First-principles data

Stillinger-Weber (force field) gives HgZn5S4Se2 (Cm) (+1.5% biaxial strain in the (001) plane) an atomic volume of 22.1 Å3/atom.

PET-OMat-S (machine-learned potential) gives Na2Be3S4 (P-6m2) (-1.2% biaxial strain in the (0001) plane) an atomic volume of 20.0 Å3/atom.

Experimentally, Ag1 Au1 Cl6 Cs2 (Fm-3m) has a volume of 28.53 Å³/atom (diffraction). PET-OMat-S (machine-learned potential) predicts that Ag1 Au1 Cl6 Cs2 (Fm-3m) has an atomic volume of 28.3 Å3/atom.

PBE predicts that Y4N3F3 (C2) has an atomic volume of 16.2 Å3/atom.

PBEsol gives Ga4PSb3 (Pmm2) an atomic volume of 26.2 Å3/atom.

In the lab, O2 Sn1 (P42/mnm) shows a volume of 11.91 Å³/atom (diffraction). SevenNet-0 (machine-learned potential) gives O2 Sn1 (P6_222) an atomic volume of 23.4 Å3/atom.

SevenNet-0 (machine-learned potential) predicts that Hg1 Mg1 Se1 Te1 (P3m1) has an atomic volume of 32.4 Å3/atom.

PET-OMat-S (machine-learned potential) predicts that Ni4 Pd1 Pt3 Si8 (Pm) (under 5 GPa) has an atomic volume of 13.4 Å3/atom.

PBEsol gives Cs2AuBiBr6 (P4/mmm) (at 3 GPa) an atomic volume of 32.7 Å3/atom.

SevenNet-0 (machine-learned potential) gives O3 Sc1 Y1 (P3m1) (under 10 GPa) an atomic volume of 11.9 Å3/atom.

In the lab, MnPd (P4/mmm) at ambient pressure shows a volume of 14.84 Å³/atom (diffraction). PET-OMat-S (machine-learned potential) predicts that MnPd (C2/m) (at 12 GPa) (remark: doubtful: it relaxed to a cell whose proportions differ from the given one's by over 8%) has an atomic volume of 12.8 Å3/atom.

PET-MAD-S 1.6 (machine-learned potential) gives Pt4S4SeTe3 (R3m) an atomic volume of 24.3 Å3/atom.

PBEsol predicts that N5 Sb3 (Cmcm) has an atomic volume of 13.7 Å3/atom.

PBEsol gives Pb3ZrTi2O9 (P4mm) (+1% biaxial strain in the (001) plane) an atomic volume of 13.2 Å3/atom.

rigid-ion Morse (force field) predicts that Mg5 O8 Zn3 (R3m) has an atomic volume of 9.4 Å3/atom.

PET-OMAD-S (machine-learned potential) predicts that Na4MgAg (I422) has an atomic volume of 29.0 Å3/atom.

GFN1-xTB (tight binding) predicts that CuPt-ordered InAlP2 has an atomic volume of 23.8 Å3/atom.

Measurements on TiO2 (P42/mnm) find a volume of 10.40 Å³/atom (diffraction). LAK predicts that TiO2-II (Pbcn) has an atomic volume of 10.5 Å3/atom.

PET-MAD-S 1.6 (machine-learned potential) predicts that Hg1 S2 (Pa-3) has an atomic volume of 22.5 Å3/atom.

PET-OMat-S (machine-learned potential) predicts that Ni2 O5 Sr3 (Immm) ((100) plane strained biaxially by +1.2%) has an atomic volume of 14.5 Å3/atom.

As measured, H2NiSO5 (C2/c) has a volume of 9.50 Å³/atom (193 K, diffraction). PBE predicts that dwornikite (H2NiSO5) has an atomic volume of 9.8 Å3/atom.

PBE predicts that Al4 Nd1 Ni1 (Cmcm) has an atomic volume of 18.0 Å3/atom.

PBE predicts that Ge1 Si1 (Pm) ((001) plane strained biaxially by +2%) has an atomic volume of 22.8 Å3/atom.

PBEsol predicts that ScTi3O4 (Cmmm) has an atomic volume of 9.7 Å3/atom.

PET-OMat-S (machine-learned potential) gives Cd1 Se1 Te1 Zn1 (P3m1) ((0001) plane strained biaxially by +1%) an atomic volume of 30.2 Å3/atom.

MACE-MPA-0 (machine-learned potential) predicts that Fe2 Mn1 Ni2 Pd3 (Pmmm) (remark: not the ground state) has an atomic volume of 13.5 Å3/atom.

SevenNet-0 (machine-learned potential) gives As4 In5 P1 (I-4) ((001) plane strained biaxially by +2%) an atomic volume of 29.4 Å3/atom.

PET-OMat-S (machine-learned potential) gives RbAgCuBr4 (P42/mmc) (-2% biaxial strain in the (100) plane) an atomic volume of 36.0 Å3/atom.

PET-OMat-S (machine-learned potential) predicts that Ge1 P2 Si1 (Cm) ((010) plane strained biaxially by +3%) has an atomic volume of 17.9 Å3/atom.

Experimentally, CdTe (F-43m) has a volume of 34.01 Å³/atom (diffraction). r2SCAN+rVV10 predicts that rock salt CdTe has an atomic volume of 27.6 Å3/atom.

MACE-MPA-0 (machine-learned potential) gives Ga1 In1 N4 Y2 (Pm) an atomic volume of 16.2 Å3/atom.

PET-OMat-S (machine-learned potential) predicts that Al3 P2 Sb1 (P3m1) has an atomic volume of 23.7 Å3/atom.